barium hexaboride (Pm-3m), -1.2% (110) biaxial strain by DFT-PBEsol -> V/N 10.7 Å³/atom; vs measured: unstrained BaB6 (Pm-3m): volume 11.11 Å³/atom (diffraction)
face-centered cubic ruthenium by PET-OMat-S (machine-learned potential) -> maximum zone-centre vibrational frequency of the computational cell 131.5 cm⁻¹
IGZO (R3m), uniaxial strain ∥ [0001]: -4.5%, transverse dimensions constant by PBE0 -> computed energy band gap 4.15 eV; vs measured: unstrained InGaZnO4 (R-3m): band gap 3.27 eV (powder, optical gap)
ordered Ta0.5Nb0.5W (F-43m), under 3 GPa pressure by DFT-PBEsol -> lowest optical phonon frequency at Γ (imaginary shown as negative) 167.7 cm⁻¹
K2CuSbCl6 (Fm-3m) by HSEsol -> computed energy band gap 1.55 eV
Al2 Ni1 Ru1 (P4/mmm) by DFT-PBEsol -> E_form -0.70 eV/atom
Hf1 Pt1 S4 (P2/m), +1.5% (100) biaxial strain by r2SCAN+rVV10 -> computed energy band gap 0.92 eV
SnZnS2 (P-6m2) by PW91 -> computed energy band gap 0.68 eV
Mn1 Pd2 Sb1 (P4/mmm), AFM stacking of FM (001) layers by PW91 (remark: doubtful: it includes the strain energy of another functional's geometry) -> E − E_FM (FM-initialized reference) -157.4 meV per Mn atom
Lu2YSc3O9 (P3m1) by MS2 -> V/N 12.0 Å³/atom
Cr2Ag5O6 (P-31m) by PBE+U -> magnetic moment 0.39 μ_B/atom
K4P3Br3 (Cm), at 1.5 GPa by DFT-PBE -> V/N 35.4 Å³/atom